Within DFT-PBEsol, SrAg2S2 (No. 141) is found to have an atomic volume of 22.9 A^3/atom.
Within DFT-PBEsol, Ti4CuAl (P4/mmm) (-1.5% biaxial strain in the (110) plane) is found to have an atomic volume of 15.3 A^3/atom.
Within HSE06+D3, Kr (No. 229) is found to have an atomic volume of 55.4 A^3/atom.
Within DFT-r2SCAN, MgMn4Se2Te3 (I-4m2) (no spin) is found to have an atomic volume of 22.9 A^3/atom.
Within DFT-r2SCAN, K2AgCuTe2 (No. 187) is found to have an atomic volume of 30.4 A^3/atom.
Within DFT-PBEsol, Ga3AlPAs3 (No. 25) (+3% axial strain in the [100] direction) is found to have an atomic volume of 22.4 A^3/atom.
SrMoO3 (No. 74) ((001) biaxial strain, ε = +1.6%) was studied in DFT-PBEsol, where its atomic volume equals 12.5 A^3/atom.
Within PET-OMat-S (machine-learned potential), ZrVCu2Sn4 (No. 99) is found to have an atomic volume of 19.3 A^3/atom.
Within DFT-r2SCAN, Ir2AgRu4 (No. 44) (pressure: 6 GPa) is found to have an atomic volume of 14.0 A^3/atom.
PbSnHgTe3 (No. 44) was studied in DFT-PBEsol, where its atomic volume equals 30.2 A^3/atom.
Within DFT-r2SCAN, LaNiGa3 (No. 107) (+0.75% axial strain in the [001] direction) is found to have an atomic volume of 18.7 A^3/atom.
Hf2S2SeTe (No. 8) (ordered, space group Cm, 50% unlike pairs) was studied in r2SCAN+rVV10, where its atomic volume equals 25.6 A^3/atom.
As measured, unstrained BaGa2B2O7 (Cmcm) has a volume of 12.36 Å³/atom (diffraction). Within MACE-MPA-0 (machine-learned potential), BaGa2B2O7 (No. 63) ((001) biaxial strain, ε = -1.5%) is found to have an atomic volume of 12.7 A^3/atom.
Experiment gives SnO2 (P42/mnm) a volume of 11.97 Å³/atom (diffraction). Within PET-OMAD-S (machine-learned potential), SnO2 (No. 87) is found to have an atomic volume of 15.2 A^3/atom.
Hf5Se4 (I4/m) was studied in vdW-DF2, where its atomic volume equals 22.9 A^3/atom.
ScPt2Zn (No. 225) was studied in HSE12s, where its atomic volume equals 16.0 A^3/atom.
In experiments on Ti3Ni4 (R-3), the volume is 13.23 Å³/atom (diffraction). Ti3Ni4 (No. 139) was studied in DFT-PBEsol, where its atomic volume equals 12.7 A^3/atom.
V2Sn2S3Se5 (No. 156) (spin-polarized, FM) was studied in rev-vdW-DF2, where its atomic volume equals 22.0 A^3/atom.
In the lab, unstrained Al4CO4 (Cmc21) shows a volume of 12.46 Å³/atom (diffraction). Al4CO4 (No. 36) (+0.5% axial strain in the [001] direction) was studied in MACE-MPA-0 (machine-learned potential), where its atomic volume equals 12.6 A^3/atom.
Within DFT (LDA), Cu3S2Se (No. 160) is found to have an atomic volume of 17.2 A^3/atom.
ZnY2SnN4 (No. 121) was studied in SevenNet-0 (machine-learned potential), where its atomic volume equals 16.4 A^3/atom.
MgCd2Hg2S5 (No. 160) (pressure: 8 GPa) was studied in DFT-r2SCAN, where its atomic volume equals 22.6 A^3/atom.
Within DFT-PBEsol, CuPt-ordered Ga2PAs (No. 160) (pressure: 1.5 GPa) is found to have an atomic volume of 20.9 A^3/atom.
Ba3HfMn2O9 (No. 156) was studied in SevenNet-l3i5 (machine-learned potential), where its atomic volume equals 13.4 A^3/atom.